DFT results

In the lab, MoSe2 (3-layer polytype, R3m) shows an optical gap of 1.4 eV (nanostructure, 2 layers, 4 K, photoluminescence). When a 2D sheet of 3R-molybdenum(IV) selenide (1 layer) is calculated with HSE06@PBE, the computed band gap is 2.1 eV.

We ran HSE06@PBE on CdInGaSe$_{4}$ (P222) and found that its computed band gap is 1.7 eV.

In the lab, LiTaO3 (R3c) shows a band gap of 4.7 eV. When ferroelectric lithium metatantalate is calculated with DFT (PBEsol), the computed band gap is 3.7 eV.

When bulk LuGa3 (Pm-3m) is measured, the band gap is 0 eV (a metal, no gap). We ran DFT (PBE) on a (111)-oriented AuCu3-type LuGa$_{3}$ surface (4.9 Å film) and found that its computed band gap is 0.0 eV.

We ran HSE06@PBE on KInS$_{2}$ (R-3m) and found that its computed band gap is 2.8 eV.

Experiment gives bulk Sb2SeTe2 (R-3m) a band gap of 0.34 eV (296 K, optical transmission). We ran r2SCAN+D4 on a sheet of tetradymite-type Sb2SeTe2 (R-3m) (2 layers) and found that its computed band gap is 0.5 eV.

When MnFe$_{2}$Co (P3m1) is calculated with DFT (PBEsol), the computed band gap is 0.0 eV.

We ran HSE06@PBE on a film with its surfaces parallel to the (001) planes of ordered Mg$_{0.5}$Zn$_{0.5}$O (about 9 Å thick ({100} on the underlying cubic axes), with Sn for the outermost Zn) and found that its computed band gap is 3.2 eV.

Experiment gives WS2 (P63/mmc) a band gap of 1.4 eV (bulk, indirect). We ran DFT (LDA) on tungsten(IV) sulfide (P6$_{3}$/mmc) and found that its computed band gap is 0.8 eV.

We ran DFT (r2SCAN) on a sheet of Si3H and found that its computed band gap is 1.3 eV.

Experiment gives bulk In2O3 (corundum type, R-3c) a band gap of 3.0 eV (approximate). When the (0001) surface of corundum-type In2O3 (R-3c) (7.3 Å film) is calculated with revPBE+D3(BJ), the computed band gap is 1.7 eV.

We ran DFT (PBE) on a (11-20)-oriented HfNbCN surface (P-6m2) (7.4 Å film) and found that its computed band gap is 0.0 eV.